First-principles data

Within SCAN+rVV10, TiCu2Pt2 [I4/mmm] is found to have an average DOS within approximately ±0.2 eV of the Fermi level of 0.521 states/eV per atom.
Within vdW-DF3-opt1, Ge3Te4 [R-3m] (remark: doubtful) is found to have an average DOS within approximately ±0.2 eV of the Fermi level of 0.535 states/eV per atom.
TaNbGe [Fmmm] was studied in PET-MAD-S 1.6 (machine-learned potential), where its heat of formation equals -0.39 eV per atom.
Within PET-OMat-S (machine-learned potential), Nb6TiPt [Pm-3] is found to have an isotropic shear modulus μ (Hill approximation) of 52.34 GPa, a Hill Young's modulus EH of 142.0 GPa, an elastic constant C11 of 270.5 GPa, an elastic constant C12 of 111.8 GPa, an elastic constant C44 of 39.38 GPa and a Poisson's ratio (Voigt–Reuss–Hill average) of 0.356.
LaCuSn [P63mc] (at the lattice parameters of LaAuSn) was studied in DFT-HSE06, where its average DOS within approximately ±0.2 eV of the Fermi level equals 0.123 states/eV per atom.
Within Stillinger-Weber (force field), Zn6SeTe5 [P-4m2] is found to have an average volume per atom of 27.4 Å^3/atom.
BaSr3H6Br2 [Cm] was studied in DFT-r2SCAN (remark: doubtful), where its electron effective mass m* equals 0.54 mₑ.
YHfAu2Ge2 [P-3m1] was studied in DFT-PBEsol, where its elastic Debye temperature θD equals 234.7 K.
NaSnGaF6 [P3] (on the lattice of InSnGaF6) was studied in rVV10 (remark: without LO-TO splitting), where its maximum zone-center phonon frequency (no LO-TO splitting) equals 473 cm⁻¹.
ordered CdSe0.25Te0.75 [Pm] (under biaxial strain of -1% in the (001) plane) was studied in PET-OMAD-S (machine-learned potential) (remark: without LO-TO splitting), where its maximum zone-center phonon frequency (no LO-TO splitting) equals 178 cm⁻¹.
PbCd2ZnSe4 [Pm] (under biaxial strain of +1.2% in the (001) plane) was studied in DFT-r2SCAN (remark: without LO-TO splitting), where its maximum zone-center phonon frequency (no LO-TO splitting) equals 213 cm⁻¹.
MgGeN2 [R-3m] (+1% strain along the [11-20] axis, no transverse cell relaxation) was studied in PBEsol+D3, where its calculated smallest valence-to-conduction band gap at the same k-point equals 2.768 eV. In the lab, MgGeN2 (Pna21) shows a band gap of 4.28 eV (film, optical transmittance).